Simulation summary

Within MACE-MPA-0 (machine-learned potential), TiFeNiSi2 (I-4m2) is found to have a polycrystalline shear modulus in the Voigt-Reuss-Hill approximation of 80.10 GPa, a Hill-averaged Young's modulus of 209.2 GPa, an elastic stiffness c11 of 244.0 GPa, an elastic stiffness c12 of 140.6 GPa, an elastic stiffness c13 of 141.9 GPa and an elastic stiffness c33 of 284.3 GPa.

Y4GaSi3 (Cm) was studied in DFT-r2SCAN, where its density equals 4.752 g cm⁻³, its ⟨dNN⟩ equals 2.742 Å, its lattice parameter along the a axis equals 8.603 Å, its length of lattice vector b equals 7.781 Å, its unit cell dimension c equals 5.738 Å and its conventional unit cell angle β equals 112.0 °.

CuAl2-type Ta2Ni (I4/mcm) (under biaxial strain of +3% in the (001) plane, other dimensions fixed) was studied in DFT-r2SCAN (remark: without LO-TO splitting), where its top zone-centre optical mode equals 333 cm⁻¹.

Rb3K3Hg3Te2Se (Imm2) (pressurized to 1 GPa) was studied in DFT-r2SCAN, where its average volume per atom equals 34.4 Å³/atom.

Ga2AlSbTe3 (Cm) was studied in optB86b-vdW (remark: doubtful: it includes the strain energy of another functional's geometry), where its heat of formation equals -0.26 eV/atom.

Sr2NbO4 (I4/mmm) (+2% uniaxial strain along [110]) was studied in DFT-PBEsol, where its average volume per atom equals 14.4 Å³/atom.

Na2BeGeSe3S (P1) was studied in DFT-r2SCAN, where its conduction-band effective mass equals 1.76 m₀.

LaPdAs2 (R-3m) was studied in DFT-HSE06, where its mean density of states in a window of roughly ±0.2 eV centred on EF equals 0.475 states/eV per atom and its ⟨vF⟩ equals 4.156 10⁵ m/s.

As measured, Si (Fd-3m) has a volume of 20.02 Å³/atom (298 K, diffraction). Within DFT-r2SCAN, Si (C2/m) is found to have an average volume per atom of 20.9 Å³/atom.

Sr6Te4SSe (C2/m) was studied in optB88-vdW (remark: doubtful: it includes the strain energy of another functional's geometry), where its mixing energy relative to Sr6S5Se and Sr6Te5Se in the C2/m structure equals 23.21 meV per atom.

SrPb2O2I2 (C2/m) ((001) biaxial strain, ε = +1%) was studied in r2SCAN+rVV10 (remark: without LO-TO splitting), where its top zone-centre optical mode equals 418 cm⁻¹.

Within PET-OMAD-S (machine-learned potential), KNa2Hg3SbP (R3m) (remark: doubtful: it relaxed to a cell whose proportions differ from the given one's by over 8%) is found to have a frequency of the lowest Γ-point optical mode (negative values denote imaginary frequencies) of -26.19 cm⁻¹.

Within TM, Mg2ZnO3 (I4/mmm) ([001] axis strained uniaxially by +1.6%) is found to have an E_strain of 1.610 meV per atom and a uniaxial tensile stress (negative in compression) of 3.539 GPa.

ScLiO2 (R-3m) was studied in DFT-HSE06, where its computed minimum vertical band gap equals 5.282 eV.

When TiSi (Pnma) is measured, the band gap is 0 eV (metallic, no gap). Within HISS, TiSi (P6_3/mmc) is found to have a computed band gap Eg of 0.00 eV.

Within r2SCAN+rVV10, LaYTe2N6 (Amm2) (remark: doubtful: it includes the strain energy of another functional's geometry) is found to have a heat of formation of -0.18 eV/atom.

FeMoAl (P-3m1) was studied in LAK (remark: not the ground state; doubtful: it includes the strain energy of another functional's geometry), where its heat of formation equals -0.01 eV/atom.

Within SCAN+rVV10, KScPo2 (P63/mmc) is found to have an average volume per atom of 34.4 Å³/atom.

CaNiPd (Imma) was studied in r2SCAN+rVV10, where its mean density of states in a window of roughly ±0.2 eV centred on EF equals 0.704 states/eV per atom.

Within PET-OMat-S (machine-learned potential), TiTa2Mn3 (P4/mmm) is found to have a compression modulus of 205 GPa.

Na2ThCl6 (P-31m) was studied in vdW-DF2, where its average volume per atom equals 29.4 Å³/atom.

Within r2SCAN-L, NbNiCu2 (P4mm) is found to have a heat of formation of -0.01 eV/atom.

LaGa6Si (P4/mmm) was studied in PET-MAD-S 1.6 (machine-learned potential) (remark: without LO-TO splitting), where its top zone-centre optical mode equals 255 cm⁻¹.

In7As2P5 (R3m) was studied in PET-MAD-S 1.6 (machine-learned potential), where its compression modulus equals 62 GPa.